First-principles data

C_O (next to 2 Ag) in AgBa2O3 in #71 (sublattice concentration 1/15) was studied in DFT-r2SCAN, where its a-axis lattice constant equals 3.789 Å, its lattice parameter b equals 4.262 Å, its unit-cell parameter c equals 13.64 Å, its avg. dopant–NN distance (2 neighbors) equals 2.052 Å and its atomic volume change ΔΩ/Ω0 equals 0.958 %.
Within AM05, Cu_Au in AuPdLa2Mg4 in #38 (sublattice concentration 1/4) (remark: doubtful: it includes the strain energy of another functional's geometry) is found to have a ΔE_sub of 1.40 eV.
Within mBEEF, Zn4Cd6SeSTe8 in P1 is found to have an electron band mass of 0.11 m_e.
InSc4C2S in #187 was studied in DFT-PBEsol, where its E_form equals -1.00 eV atom⁻¹.
Within DFT-HSE06, PtRu in #166 is found to have a N(E) within ~0.2 eV of EF of 0.729 states/eV per atom and a mean Fermi speed of 7.034 10⁵ m/s.
Within DFT (LDA), BaSi2 in #62 (remark: doubtful: it includes the strain energy of another functional's geometry) is found to have an E_form of -0.41 eV atom⁻¹. As measured, BaSi2 (Pnma) has a formation enthalpy of -140 kJ/mol (powder, Knudsen effusion vapour pressures).
ordered Al0.5Ga0.5SiO3 in #157 was studied in DFT-r2SCAN, where its E_form equals -2.67 eV atom⁻¹.
Within DFT-PBEsol, ordered K0.5Li0.5CuCl2 in #23 is found to have a V/N of 23.0 Å^3/atom.